First-principles data

1. orthorhombic yttrium scandium nitride (YSc₂N₃) in Cmcm, #63, (100) surface, slab thickness = 17.1 Å: r2SCAN+D3(BJ) electron affinity (EA) 2.38 eV
2. GaAl2P3 in C2221, (110) surface, 15.5 Å film: DFT-LDA electron affinity (EA) 4.81 eV
3. monoclinic tin platinum sulfide (Sn₃Pt₂S₁₀) in C2/m, #12, sheet, layer number N = 1: DFT-LDA electron affinity (EA) 4.93 eV
4. Sr₂SeBr₂, bromine-site sulfur in a sheet, substitution level 1/14: r²SCAN (remark: doubtful) electron affinity (EA) 6.08 eV
5. tetragonal Cs₂SbOF₅(100) slab in I4mm, #107, slab thickness = 12.6 Å: PBEsol+D3(BJ) electron affinity (EA) 2.44 eV
6. monoclinic magnesium tin oxide (MgSn₃O₄) in C2/m, #12, sheet, layer count 2: DFT-LDA electron affinity (EA) 3.10 eV
7. SnTeS₄, tin-site tantalum in a sheet, substitution level 1/12: HSE electron affinity (EA) 5.10 eV
8. monoclinic Y₈C₄Bi(110) slab in C2/m, #12, slab thickness = 6.9 Å: HSE electron affinity (EA) 2.91 eV
9. trigonal Ra₂SrPo₃(10-10) slab in P-3m1, #164, slab thickness = 4.4 Å: r²SCAN electron affinity (EA) 3.93 eV
10. trigonal GeS in P3m1, #156, sheet, layer count 2: rVV10 (remark: doubtful) electron affinity (EA) 5.10 eV; vs experimental value: GeS (Pnma): electron affinity = 4.11 eV (photoemission ionisation energy minus band gap)
11. monoclinic ordered In₀.₈₇₅Ga₀.₁₂₅Se in Cm, #8, sheet, layer count 2: N12 (remark: doubtful) electron affinity (EA) 4.24 eV
12. tetragonal silver thallium iodide (AgTlI₂) in I4/mcm, #140, (101) surface, slab thickness = 11.1 Å: r²SCAN electron affinity (EA) 3.54 eV
13. monoclinic WSb₂S(110) slab in C2/m, #12, slab thickness = 12.5 Å: r2SCAN+SOC electron affinity (EA) 4.58 eV
14. tetragonal aluminum nitride (AlN) in P4₂/mnm, #136, (110) surface, slab thickness = 16.8 Å: GGA-PBEsol electron affinity (EA) 3.36 eV; vs experimental value: AlN (phase not stated): electron affinity = 1.9 eV (clean surface, approximate)
15. Bi₂Sb₂S₃Te₃, sheet: HSE electron affinity (EA) 4.87 eV
16. KZnSb in P-6m2, (11-20) surface, 6.7 Å film: r2SCAN+SOC electron affinity (EA) 2.86 eV